Simulation summary

| crystal | space group | case | functional | remark | magnetic moment [μB/atom] | experiment |
|---|---|---|---|---|---|---|
| AlVN2 | P-4m2 | - | PBEsol | - | 0.4 | - |
| Al5MoAgTi | P4/mmm | - | PBEsol | - | 0.1 | - |
| VHf3N4 | Pm-3m | - | LDA | not the ground state | 0.2 | - |
| PdNi | I4_1/amd | - | PBE | - | 0.5 | - |
| NiTiGe | F-43m | lattice parameters set to TiNiSn values | SCAN | - | 0.0 | - |
| VTaC2 | P-6m2 | lattice parameters set to TaNbC2 values | WC | - | 0.2 | - |
| cubic perovskite BaRuO3 | Pm-3m | - | PBEsol | doubtful | 0.2 | saturation moment per atom = 0.16 μB (3C cubic perovskite) |
| NiSb | P63/mmc | on the lattice of NiAs | PBE | - | 0.0 | - |
| VKF3 | Pm-3m | lattice parameters set to KMgF3 values | r²SCAN | - | 0.6 | - |
| Al2RhNi | P4/mmm | lattice parameters set to TiRhAl2 values | r²SCAN | - | 0.0 | - |
| MoAl3 | Pm-3m | - | r²SCAN | - | 0.3 | - |
| ZrCoSb | F-43m | on the lattice of TiCoSb | revTPSS | - | 0.0 | - |
| AlCu2Mo | F-43m | - | r²SCAN | - | 0.5 | - |
| TiGa2 | P6/mmm | - | PBEsol | doubtful | 0.1 | - |
| AgNi | I4_1/amd | - | PBEsol | - | 0.1 | - |
| Cr3Si-type CoV3 | - | lattice parameters set to V3Ir values | revPBE | - | 0.0 | - |
| VHf2N3 | I4/mmm | - | PBEsol | - | 0.1 | - |
| RuSi3O8 | Immm | - | PBEsol | not the ground state | 0.1 | - |
| CoNi3Al4 | Im-3m | - | r²SCAN | - | 0.2 | - |
| Co2CdGe | Fm-3m | - | PBEsol | - | 0.1 | - |
| AlNiCoTa | P4mm | lattice parameters set to TaRuNiAl values | LDA | - | 0.0 | - |
| Ag2NiRh | P4/mmm | - | PBEsol | - | 0.2 | - |
| NiCaF3 | Pm-3m | - | AM05 | - | 0.2 | - |
| LiTi2 | P6_3/mmc | - | PBE | - | 0.4 | - |